Computed values

Compound	Space group	System	Theory	Remark	Result	lab value
triclinic Na₃CuNb₂Sb₂O₁₂	P1̄, no. 2	-	HSE06	-	theoretical band-gap energy 2.02 eV	-
Ti2TaC3	Immm	(130) surface	the study of adsorption in HSE06 (starting from r2SCAN's structures)	-	hydrogen adsorption energy calculated with the HSE06 hybrid functional -0.18 eV	-
monoclinic Zr₇N₉	C2/m, no. 12	-	r2SCAN	-	B0 239 GPa	-
scheelite-type SrCrO₄	-	-	r2SCAN	-	calculated density 4.07 g/cc; decomposition energy (negative if stable) 14 meV atom⁻¹; cohesive energy Ec 5.30 eV atom⁻¹	SrCrO4 (monoclinic, P21/c): density = 3.895 g/cm³ (288 K)
Hf4Nb6CdSn4C8	P2/m	-	r2SCAN	-	calculated density 9.09 g/cc; cohesive energy Ec 6.69 eV atom⁻¹; DOS at the Fermi level 0.21 per eV per atom	-
triclinic GaAl₃Te₆	P1, no. 1	-	r2SCAN	-	calculated density 4.66 g/cc; decomposition energy (negative if stable) 14 meV atom⁻¹; cohesive energy Ec 3.23 eV atom⁻¹	-
monoclinic Sb₂O₅	C2/c, no. 15	neutral point defect Va_O	r2SCAN with the RPA's correction	-	energy to create a vacancy of the most electronegative constituent (RPA-corrected) 2.60 eV	-
Mg3Zn7Te2O16	C2221	-	r2SCAN	-	shear modulus 63 GPa; elastic modulus (E) 166 GPa	-
orthorhombic Sb(BF₄)F₄	Cmcm, no. 63	(001) facet	r2SCAN+rVV10	-	E_surf 0.14 J/m^2	-
hexagonal V₃Re₄N₅	P6̄m2, no. 187	-	r2SCAN	-	formation energy per atom -0.73 eV atom⁻¹	-
orthorhombic K₂Zn(N₃)N	Pbam, no. 55	-	r2SCAN+rVV10	-	formation energy per atom -0.14 eV atom⁻¹	-
SrCa2Ti2O7	Cmc21	-	r2SCAN	-	average volume per atom 12.2 Å3/atom	-
tetragonal Nb₆Si₇As₅	P4mm, no. 99	-	r2SCAN	-	calculated density 6.47 g/cc; decomposition energy (negative if stable) 19 meV atom⁻¹; cohesive energy Ec 5.36 eV atom⁻¹; DOS at the Fermi level 0.26 per eV per atom	-
orthorhombic KLiBa₂B₁₂Se₂	C222₁, no. 20	-	r2SCAN	-	decomposition energy (negative if stable) 34 meV atom⁻¹	-
orthorhombic Mg₅Cr₇O₁₆	C222₁, no. 20	-	r2SCAN	-	calculated density 4.26 g/cc; cohesive energy Ec 5.44 eV atom⁻¹	-
HgF2	P-3m1	(0001) surface	r2SCAN+D4	-	E_surf 0.15 J/m^2	-
triclinic Be₁₁Al₂Si₁₁P₂₄	P1, no. 1	(001) facet	r2SCAN	-	E_surf 1.08 J/m^2	-
orthorhombic HgAlSiO₄(OH)	Pnma, no. 62	-	r2SCAN	-	shear modulus 72 GPa; elastic modulus (E) 184 GPa	-
triclinic Li₃Cu(C₆H₄O₃N)₄·4H₂O	P1, no. 1	-	r2SCAN+D4	-	shear modulus 9 GPa; elastic modulus (E) 23 GPa	-
Mg2Cd3TeS4	I-4m2	-	r2SCAN+rVV10	-	calculated density 4.16 g/cc; decomposition energy (negative if stable) 51 meV atom⁻¹; cohesive energy Ec 3.29 eV atom⁻¹	-
tetragonal InO	I4/mmm, no. 139	-	HSE06	-	theoretical band-gap energy 1.64 eV	-
rhombohedral Cu₃S₂	R32, no. 155	-	r2SCAN	-	net magnetic moment μ 0.17 μB/atom	-
trigonal K₄Pd₃S₂	P3̄m1, no. 164	-	HSE06	-	theoretical band-gap energy 0.34 eV	-
Ba6Mg7F26	Immm	(123) surface	r2SCAN+rVV10	-	E_surf 0.73 J/m^2	-
pyrochlore La₂Ti₂O₇	-	-	r2SCAN+U	-	average volume per atom 12.9 Å3/atom	La2Ti2O7 (P21): volume = 12.65 Å³/atom (diffraction)
hexagonal Zr₂MoC₃	P6₃/mmc, no. 194	-	r2SCAN	-	formation energy per atom -0.72 eV atom⁻¹	-
triclinic Ca₃V₁₂O₂₉(BO₃)	P1, no. 1	-	HSE06	-	average volume per atom 13.6 Å3/atom	-
MgZnVO4	Imma	-	r2SCAN	-	average volume per atom 10.4 Å3/atom	-
β-AgGaO₂	-	(320) facet	r2SCAN	may be polar	E_surf 1.03 J/m^2	-
hexagonal HfMoC₂	P6₃/mmc, no. 194	-	r2SCAN	-	calculated density 11.08 g/cc; decomposition energy (negative if stable) -6 meV atom⁻¹; cohesive energy Ec 7.44 eV atom⁻¹; DOS at the Fermi level 0.03 per eV per atom	-
KGdAc2O4I2	P4/mmm	-	HSE06	-	theoretical minimum vertical gap between the valence and conduction bands 3.67 eV; theoretical band gap in the presence of spin-orbit coupling 3.54 eV	-
tetragonal PbPa₂O₆	I4/mmm, no. 139	-	r2SCAN	-	average volume per atom 14.0 Å3/atom	-